Calculated properties

Within GGA-PBEsol, Rb$_5$CuSb$_2$ (R$\bar{3}$m, rhombohedral) is found to have an average volume per atom of 38.7 Å^3/atom.
Experimentally, unstrained V3Au (Pm-3m) has a volume of 15.57 Å³/atom (diffraction). A15 V$_3$Au (+1.2% biaxial strain in the (001) plane) was studied in r²SCAN, where its average volume per atom equals 14.4 Å^3/atom.
Within SOGGA, Ti$_2$CuAl$_3$ (P2/m, monoclinic) is found to have an average volume per atom of 14.8 Å^3/atom.
Nb2Ta2CN2 (Imm2) was studied in r²SCAN+SOC, where its average volume per atom equals 12.1 Å^3/atom.
Within HSE, MoW3O12 (Pm) (+1.6% biaxial strain in the (001) plane) is found to have an average volume per atom of 14.2 Å^3/atom.
Within r²SCAN, RbKS$_5$ (Cm, monoclinic) is found to have an average volume per atom of 31.1 Å^3/atom.
Within HSE, ScBiS$_2$ (P1, triclinic) is found to have an average volume per atom of 25.5 Å^3/atom.
NbFe$_2$In (Fm$\bar{3}$m, cubic) was studied in MACE-MPA-0 (machine-learned potential), where its average volume per atom equals 14.9 Å^3/atom.
Within Stillinger-Weber (force field), Cd$_2$HgSTe$_2$ (Imm2, orthorhombic) is found to have an average volume per atom of 30.7 Å^3/atom.
Within MS-PBEl, MgMo$_2$O$_4$ (Fd$\bar{3}$m, cubic) (at 6 GPa) is found to have an average volume per atom of 10.9 Å^3/atom.
Within HSE, TaNiTi2 (P4/mmm) is found to have an average volume per atom of 15.5 Å^3/atom.
Within r²SCAN, In$_3$GaTeSeS$_2$ (Pm, monoclinic) is found to have an average volume per atom of 27.0 Å^3/atom.
Measurements on Li2S (Fm-3m) find a volume of 15.62 Å³/atom (diffraction). Li2S (Pnma) was studied in r²SCAN, where its average volume per atom equals 14.4 Å^3/atom.
Within r²SCAN+D3(BJ), HfZrSeTe$_3$ (Cm, monoclinic) is found to have an average volume per atom of 29.7 Å^3/atom.
Mg$_3$Au$_4$Sn (Im$\bar{3}$m, cubic) was studied in r²SCAN, where its average volume per atom equals 18.4 Å^3/atom.
Ta$_3$Cr (P4/mmm, tetragonal) (-2% biaxial strain in the (100) plane) was studied in HSE, where its average volume per atom equals 16.2 Å^3/atom.